DFT results

According to MACE-MPA-0 (machine-learned potential), CoNb₃ (space group P4/mmm) has a volume per atom of 16 A^3/atom.
Experimentally, SnSe2 (P-3m1) has a volume of 25.64 Å³/atom (diffraction). At the r²SCAN level, SnSe2 (space group Fd-3m) shows a volume per atom of 27 A^3/atom.
At the PET-OMat-S+D3(BJ) (machine-learned potential) level, carbon diselenide (space group P4₂/mnm) shows a volume per atom of 30 A^3/atom.
At the PBEsol level, Mn3Pt (space group Pm-3m) (remark: not the ground state) shows a volume per atom of 12 A^3/atom.
At the PBEsol level, In4GaP4Bi (space group R3m) (-1% biaxial strain in the (0001) plane) shows a volume per atom of 26 A^3/atom.
According to MACE-MPA-0+D3(BJ) (machine-learned potential), SiP₂O₆F₂ (space group P-3) ((0001) biaxial strain, ε = +0.75%) has a volume per atom of 13 A^3/atom.
According to r²SCAN, Zn5S2Se2Te (space group C2/m) has a volume per atom of 19 A^3/atom.
Experiment gives ZnV2O4 (Fd-3m) at ambient pressure a volume of 10.62 Å³/atom (diffraction). According to PBEsol, ZnV2O4 (space group I41/amd) (at 2 GPa) has a volume per atom of 10 A^3/atom.